Formula	Space group	Case	Theory	Result	measured
AlSe	P63/mmc	-	r2SCAN+rVV10	heat of formation -0.82 eV per atom	-
rhombohedral ScInS3	R3c, No. 161	-	r2SCAN meta-GGA	heat of formation -1.44 eV per atom	-
orthorhombic SrCuScTe3	Cmcm, No. 63	-	r2SCAN meta-GGA	r2SCAN λep at a hole doping of 0.1 h⁺/atom 0.22; logarithmic average phonon frequency ω_log at 0.1 holes per atom in r2SCAN 9.0 meV; superconducting critical temperature Tc at a hole doping of 0.1 per atom (anisotropic theory, r2SCAN) 0.0 K; SC transition temperature (r2SCAN, hole-doped, 0.1 h⁺/atom) 0.0 K	-
hexagonal MoTe2	P63/mmc, No. 194	-	r2SCAN meta-GGA	computed EP at the smallest direct gap 0.67 eV	-
ilmenite-type CoTiO3	-	-	r2SCAN+U	B0 194 GPa	-
cubic Hf6Cu7Zn16	Fm-3m, No. 225	-	r2SCAN meta-GGA	middle principal plasma frequency normalised by the highest 1; solar absorption efficiency of a flat surface 37 %; daylight transmittance at a film thickness of 10 nm 23.4 %; localized surface plasmon resonance quality factor −ε1/ε2 at 555 nm 0.13; reflectivity R(λ = 555 nm) 54 %; difference in %R between polarizations (λ = 555 nm) 0 points	-
tetragonal Sc2In3	P4/m, No. 83	-	r2SCAN meta-GGA	net transport spin polarization along the majority-spin direction -17 %; smallest principal plasma frequency 3.10 eV; maximum plasma frequency over all directions 3.44 eV; bulk resistivity times mean free path, ρ0λ 19.7 10⁻¹⁶ Ω m²; ρλ along the best axis 15.9 10⁻¹⁶ Ω m²; product of bulk resistivity and mean free path along the least favourable axis 22.4 10⁻¹⁶ Ω m²	-
rhombohedral Zn2Ga2O5	R3m, No. 160	temperature: 300	HSE06 hybrid DFT	lattice part of the thermal conductivity parallel to c at 300 K (Boltzmann transport theory, HSE06 hybrid DFT) 8.54 W m⁻¹ K⁻¹	-
CuSe2	Pa-3	-	anisotropic Eliashberg theory in r2SCAN	superconducting transition temperature from anisotropic Eliashberg theory with the r2SCAN functional 2.1 K	superconducting temperature 2.4 K (by resistivity and specific heat, on a single crystal)
trigonal Mg2Al2Se3S2(0001) slab	P-3m1, No. 164	-	r2SCAN+rVV10	ionization potential 5.07 eV	-
monoclinic Li4Co3Sb5O16	Cm, No. 8	-	r2SCAN+U+rVV10	B0 90 GPa	-
Hf4GaN2	P63/mmc	(0001) surface	r2SCAN meta-GGA	work function φ 4.64 eV	-
pyrochlore Y2Ge2O7	Fd-3m, No. 227	-	r2SCAN, of the electrons alone, at long wavelengths	n_max − n_min 0.000; refractive index 2.020	Y2Ge2O7 (P41212): refractive index 1.84
cubic Ca4Pd3	I-43d, No. 220	NSP calculation	r2SCAN meta-GGA	heat of formation -0.58 eV per atom	-
BaPdGe2	Cmcm	-	r2SCAN+rVV10	heat of formation -0.67 eV per atom	-
tetragonal Mg2Cd3TeS4	I-4m2, No. 119	-	G₀W₀@r2SCAN (with r2SCAN's spin-orbit coupling added)	computed spin-orbit-corrected G0W0 minimum direct gap 2.14 eV; computed ΔEg (direct minus fundamental, SOC-corrected G0W0) 0.00 eV	-
tetragonal Y3Mg2Os	P4/mmm, No. 123	spin-orbit: if heavy	the Boltzmann equation for a metal (on r2SCAN's electron-phonon coupling, with PBEsol's spin-orbit correction)	phonon contribution to the electrical resistivity at 300 K 30.28 uOhm cm; phonon-limited resistivity at 300 K along the most conductive direction (r2SCAN, with any spin-orbit correction) 27.96 uOhm cm; resistivity anisotropy ρ_max/ρ_min (r2SCAN, with any spin-orbit correction) 1.30; conduction-electron mean free path at 300 K calculated with r2SCAN plus any correction for spin-orbit interaction 9.1 nm; r2SCAN Drude scattering time τ of electrons at 300 K, including any SOC correction 17.4 fs; electrical resistivity of a square nanowire 8 nm wide at 300 K (r2SCAN, with any SOC correction) 44.9 uOhm cm	-
orthorhombic Cu2HgIn2S5	C2221, No. 20	-	HSE06 hybrid DFT	computed minimum direct energy gap 1.05 eV; mass density 5.33 g/cc; E_hull (compound itself excluded from the hull) 3 meV atom⁻¹	-
monoclinic HgCdO2	C2/m, No. 12	-	HSE06 with spin-orbit coupling where it matters, at 300 K	HSE06 hole DOS mass 2.76 m_e	-
triclinic Li2Cu5Si4O14	P-1, No. 2	-	r2SCAN+U	largest atom-resolved magnetic moment 0.73 μB; magnetic polarization J 0.00 T; energy change from FM to the most stable non-FM ordering -6 meV per magnetic atom	-
O3-NaTiO2	-	-	r2SCAN+U	volume per atom 11.0 Å³ per atom	-
CuCd2GaS4	Cm	-	r2SCAN meta-GGA	volume per atom 22.6 Å³ per atom	-
tetragonal Zr4In2N	I41/amd, No. 141	-	r2SCAN meta-GGA	net spin moment 0.00 μ_B/atom	-
Sc2AgSi2	P4/mbm	-	r2SCAN meta-GGA	computed energy gap 0.00 eV	-
tetragonal ZrOTe	P4/nmm, No. 129	-	optB86b-vdW	net spin moment 0.00 μ_B/atom	-
orthorhombic Ba4Lu6O13	Iba2, No. 45	-	r2SCAN meta-GGA	volume per atom 16.6 Å³ per atom	-
monoclinic Sr3Zn4Al2	C2/m, No. 12	-	GGA-PBEsol	rigidity modulus 21 GPa; Young's modulus 54 GPa	-
monoclinic SrCa3Hf4O12	Pm, No. 6	-	r2SCAN meta-GGA	computed energy gap 4.97 eV	-
trigonal SrCu2GeS4(0001) slab	P3221, No. 154	-	r2SCAN meta-GGA	specific surface energy 0.58 J/m^2	-
tetragonal MgIn2GeN4	I-42m, No. 121	temperature: 900	r2SCAN+rVV10	maximum directional lattice thermal conductivity at 900 K from the Boltzmann transport equation with r2SCAN 17.24 W m⁻¹ K⁻¹; isotopically pure average lattice thermal conductivity at 900 K (r2SCAN, BTE) 16.92 W m⁻¹ K⁻¹; proportion of heat-carrying phonon scattering due to four-phonon interactions in an r2SCAN BTE calculation at 900 K 12.6 %; phonon mean-free-path at a normalised accumulated thermal conductivity of 0.5 at 900 K (Peierls–Boltzmann equation, r²SCAN) 66.3 nm; aa component of the lattice thermal conductivity tensor at 900 K (BTE with r2SCAN force constants) 17.24 W m⁻¹ K⁻¹; r2SCAN lattice thermal conductivity κL in the b direction at 900 K from the phonon Boltzmann equation 17.24 W m⁻¹ K⁻¹	-
triclinic Cu2InAlTeS3	P1, No. 1	-	HSE06 hybrid DFT	computed energy gap 1.70 eV	-
tetragonal RbInTe2	I4/mcm, No. 140	-	r2SCAN+rVV10	computed EP at the smallest direct gap 0.00 eV	-